First-principles data

Formula, Space group, System, Method, Remark, Result, experiment
δ′-Ti2N, I41/amd, "In substitutional on Ti (InTi), 1 out of 20", r²SCAN+SOC, -, mean density of states in a window of roughly ±0.4 eV centred on EF 0.508 states/eV per atom, -
Ti5Al2C2N, R-3m, "neutral missing Al atom (VAl), 40-atom host supercell", hybrid DFT (HSE06), -, mean density of states in a window of roughly ±0.4 eV centred on EF 0.342 states/eV per atom, -
TiPd5Sb, P4/mmm, "Cd substitutional on Sb (CdSb), 1 out of 4", DFT (PBEsol), -, mean density of states in a window of roughly ±0.4 eV centred on EF 0.482 states/eV per atom, -
tetra-auricupride (AuCu), -, "Mo substitutional on Au (MoAu), 1 out of 16", r²SCAN+rVV10, -, mean density of states in a window of roughly ±0.4 eV centred on EF 0.361 states/eV per atom, -
Mg6ZnGa, C2/m, "neutral Mg-on-Zn antisite, 32-atom cell", mBEEF, -, mean density of states in a window of roughly ±0.4 eV centred on EF 0.375 states/eV per atom, -
Y2CuSe, R-3m, "neutral Cu-on-Y antisite, 28-atom cell", MS1, -, mean density of states in a window of roughly ±0.4 eV centred on EF 0.677 states/eV per atom, -
SrCr2As2, I4/mmm, -, AM05, not the ground state, mean density of states in a window of roughly ±0.4 eV centred on EF 0.841 states/eV per atom; spin polarization P close to the Fermi level 5.73 %; maximum site-projected spin moment 1.936 μ_B, "ordered moment = 1.9 μB (for Cr, give or take 0.1, at 12 K, by neutron diffraction, on a polycrystal)"
BaNi4Ga6, P-6m2, "neutral missing Ni atom (VNi) (8-fold site), 33-atom host supercell", DFT (r2SCAN), -, mean density of states in a window of roughly ±0.4 eV centred on EF 0.426 states/eV per atom, -
rock-salt TiN, Fm-3m, "Pd substituting for Ti, 3.7% Pd", DFT (r2SCAN), "doubtful: the cells may differ in a second way, such as a distortion that only some of them made, so their differences needn't come from the stated change", mean density of states in a window of roughly ±0.4 eV centred on EF 0.375 states/eV per atom, -
half-Heusler UNiSn, -, -, DFT (r2SCAN), -, mean density of states in a window of roughly ±0.4 eV centred on EF 1.481 states/eV per atom; spin polarization P close to the Fermi level 90.32 %; maximum site-projected spin moment 1.929 μ_B, -
WVO4, P-421m, -, DFT (LDA), -, mean density of states in a window of roughly ±0.4 eV centred on EF 0.421 states/eV per atom, -
Hf4BN2, Cmcm, "neutral missing Hf atom (VHf) (next to 2 B and 3 N), 42-atom host supercell", DFT (r2SCAN), -, mean density of states in a window of roughly ±0.4 eV centred on EF 0.386 states/eV per atom, -